VZrCN in R3m, -0.5% uniaxial strain along [0001]; SevenNet-l3i5 (machine-learned potential); V/N 11 Å^3/atom
HfTiZr2Se8 in C2; r2SCAN+D3(BJ); ρ 5.869 g/cc; mean nearest-neighbour distance 2.615 Å; cell parameter a 12.28 Å; unit-cell edge length b 7.444 Å; c 6.440 Å; conventional-cell β 90.01 °
D03 Fe₃Ge; DFT-LDA; m_L (most magnetic element) 0.037 μB
GdSn₃ in P4/mmm, No. 123, [110] axis strained uniaxially by -1.5%; HSE; calculated VBM–CBM gap 0.0 eV
RbKNaSb in P3̄m1, No. 164; r²SCAN; enthalpy of formation -0.6 eV/atom
ZrMn₆Ge₆ in P6/mmm, No. 191, 120° spin structure; rVV10; near-Fermi-level density of states (DOS, window half-width ≈ 0.4 eV) 1.037 states/eV per atom; largest atomic spin magnetic moment 1.929 μB; relative total energy (ferromagnetic start = 0) 195.2 meV per Mn atom; vs experiment: ZrMn6Ge6 (P6/mmm): ordered moment 2.06 μB (for Mn, 300 K, neutron powder diffraction)
4H-ZnS, [0001] axis strained uniaxially by +1%; Stillinger-Weber (force field); V/N 20 Å^3/atom; vs experiment: unstrained ZnS (4-layer polytype, P63mc): volume 19.81 Å³/atom (diffraction)
Ti₈Ge in I4/mmm, No. 139; PET-MAD-S 1.6 (machine-learned potential) (remark: without LO-TO splitting); maximum zone-center phonon frequency (no LO-TO splitting) 232 1/cm